1. Ir4ZnB3 (Pmmm): r²SCAN D_calc 15.66 g cm⁻³, energy above the lowest-energy combination of other phases 4 meV per atom, cohesive energy 6.37 eV per atom, DOS(EF) 0.27 per eV per atom
2. Nb3GaSi (Cmmm): r²SCAN net magnetization 0.00 μ_B/atom
3. Na4Fe3AlO8 (P1): HSE calculated energy band gap 4.75 eV
4. ZrSiTe (P4/nmm): r²SCAN+rVV10 calculated energy band gap 0.00 eV
5. Ta3Si2 (P4/mbm): r²SCAN D_calc 12.74 g cm⁻³, energy above the lowest-energy combination of other phases 44 meV per atom, cohesive energy 7.25 eV per atom, DOS(EF) 0.57 per eV per atom
6. AsTe5 (P-3m1), no spin: r²SCAN+rVV10 mean atomic volume 29.7 Å³ per atom
7. Ba2GeTe2Se2 (P21/m): r²SCAN+rVV10 shear modulus 15 GPa, E 38 GPa
8. LaPd5Sb (P4/mmm): r²SCAN+rVV10 calculated energy band gap 0.00 eV
9. MgCuAs (P4/nmm): r²SCAN mean atomic volume 16.3 Å³ per atom; vs lab value: volume = 16.31 Å³/atom (diffraction)
10. Ti5ON4 (Immm), (0 0 1)-oriented surface: r²SCAN γ_surf 1.83 J/m2
11. Na2Sn(BO3)2 (R-3): AFQMC on cohesion (with the RPA's size correction) AFQMC cohesive energy 5.45 eV per atom, proportion of the cohesion energy arising from correlation effects 32 %
12. Na2SiP2 (Ibam): r²SCAN+rVV10 bulk modulus K 36 GPa
13. Ba3NiSb2O9 (P-3m1): r²SCAN largest local moment 1.67 Bohr magnetons, spontaneous magnetization 0.00 T, magnetic energy difference ΔE = E_other − EFM (lowest-energy other order) -21 meV per magnetic atom
14. Zr5Co (Cmcm): r²SCAN D_calc 6.79 g cm⁻³, energy above the lowest-energy combination of other phases 82 meV per atom, cohesive energy 5.55 eV per atom, DOS(EF) 0.90 per eV per atom
15. half-Heusler TiPtGe (F-43m): HSE calculated smallest direct band-gap energy Eg,dir 2.57 eV, D_calc 10.06 g cm⁻³, energy above the lowest-energy combination of other phases -236 meV per atom
16. monoclinic FeGe, (3 1 1)-oriented surface: r²SCAN workfunction 4.41 eV
17. AcNiGa3 (I4mm): r²SCAN bulk modulus K 86 GPa
18. rh-In2O3: r²SCAN mean atomic volume 12.8 Å³ per atom; vs lab value: volume = 12.61 Å³/atom (diffraction)
19. LiMgAlH6 (P321): r²SCAN E_form -0.25 eV per atom; vs lab value: formation enthalpy = -186.4 kJ/mol
20. SrSi7N10 (Pc): the RPA on the volume (on r²SCAN's orbitals) RPA equilibrium volume 11.87 Å³ per atom
21. WOsBe (Ima2): r²SCAN D_calc 17.26 g cm⁻³, energy above the lowest-energy combination of other phases -47 meV per atom, cohesive energy 6.87 eV per atom, DOS(EF) 0.58 per eV per atom
22. TcCuAl2 (P4/mmm), (111) surface: r²SCAN workfunction 4.79 eV
23. MnCo3Si4 (R3): r²SCAN D_calc 6.62 g cm⁻³, energy above the lowest-energy combination of other phases 33 meV per atom, cohesive energy 4.91 eV per atom, DOS(EF) 0.07 per eV per atom
24. Mn11Ge8 (Pnma): r²SCAN shear modulus 63 GPa, E 149 GPa